PBE run on rhombohedral Ga3LuO6 in R3 finished: mass per unit volume = 7.292 g/cm^3, average nearest-neighbour interatomic distance = 1.978 Å, a = 5.211 Å, c = 13.95 Å, average distance from the Lu site to its 6 nearest neighbors = 2.216 Å
r²SCAN run on rhombohedral Y3Au4 in R-3 finished: DOS within ~0.4 eV of EF = 0.558 states/eV per atom
PBEsol run on wurtzite CdO in P63mc finished: average volume per atom = 16.3 A^3/atom [measured: CdO (Fm-3m): volume = 12.94 Å³/atom (diffraction)]
GFN1-xTB (tight binding) run on monoclinic B6N5Sb in Cm finished: wavenumber of the lowest-lying optical phonon at the Brillouin zone centre (negative if imaginary) = 123.4 1/cm
HSE06 run on orthorhombic TaNb2BiO10 in Amm2 finished: calculated energy band gap = 2.96 eV
PBE run on KLiTa2O6 in R3 finished: hole effective mass (harmonic mean over directions) = 1.658 m_0
PBE run on orthorhombic Ru7Co in Pmmm finished: average volume per atom = 13.5 A^3/atom
PBEsol run on LaYSc2O6 in I-42m finished: average electron effective mass = 0.97 m_0
PET-MAD-S 1.6 (machine-learned potential) run on trigonal MgCd4ZnS6 in P3m1 (remark: without LO-TO splitting) finished: ω_max(Γ) = 384 1/cm
PBE run on wurtzite magnesium telluride in P63mc (remark: without LO-TO splitting) finished: ω_max(Γ) = 255 1/cm
PBE run on WTiSe2Te2 in P3m1 finished: DOS within ~0.2 eV of EF = 0.380 states/eV per atom
HSE06@PBE run on orthorhombic Sb2PClI2 in Pmc21 finished: calculated energy band gap = 0.94 eV
PBE run on hexagonal NiBN2 in P-6m2, on the lattice of FeBN2 (remark: doubtful) finished: average Fermi velocity = 3.661 10⁵ m/s
PBEsol run on Al5PAs2Sb2 in Imm2 finished: average electron effective mass = 0.34 m_0
PBEsol run on trigonal LaLuAl2O6 in P-3m1 finished: bulk modulus B = 172 GPa
PBE run on rhombohedral B6AlSb7 in R3 finished: average volume per atom = 19.8 A^3/atom
SevenNet-0 (machine-learned potential) run on trigonal Cu2ClI in P3m1 finished: VRH shear modulus G = 10.53 GPa, E_VRH = 29.39 GPa, C11 = 60.49 GPa, C12 = 40.46 GPa, C13 = 36.38 GPa, C33 = 79.94 GPa
PBEsol run on orthorhombic Ta3NbO10 in Amm2, +1.6% biaxial strain in the (001) plane finished: a = 7.255 Å, length of lattice vector b = 7.264 Å, c = 9.376 Å, mass per unit volume = 5.348 g/cm^3, average nearest-neighbour interatomic distance = 1.876 Å, shortest Ta–X distance (X in the first shell) = 1.875 Å
LDA run on Zn3InAlO6 in R3m, -0.5% biaxial strain in the (0001) plane finished: calculated energy band gap = 1.41 eV
PBEsol run on tetragonal Co3Ni3Cd2N2 in P-4m2 finished: average volume per atom = 10.9 A^3/atom
r²SCAN run on trigonal CrWN2 in P3m1, P3m1 order with 6% unlike pairs (remark: doubtful: it includes the strain energy of another functional's geometry) finished: configurational energy (P63/mmc ordering taken as zero) = 80.44 meV/atom
PBE run on tetragonal BaSrPb2O6 in P4/mmm finished: formation enthalpy = -1.71 eV atom⁻¹
LDA run on Ti3VO8 in Cmmm, started as Cmmm (form 1) (remark: doubtful) finished: DOS within ~0.4 eV of EF = 0.298 states/eV per atom, spin polarization around the Fermi energy = 76.32 %
LDA run on hexagonal SiO2 (silicon(IV) oxide) in P6222, -2.25% uniaxial strain along [0001] finished: average volume per atom = 13.4 A^3/atom [measured: unstrained SiO2 (P6222): volume = 13.23 Å³/atom (diffraction)]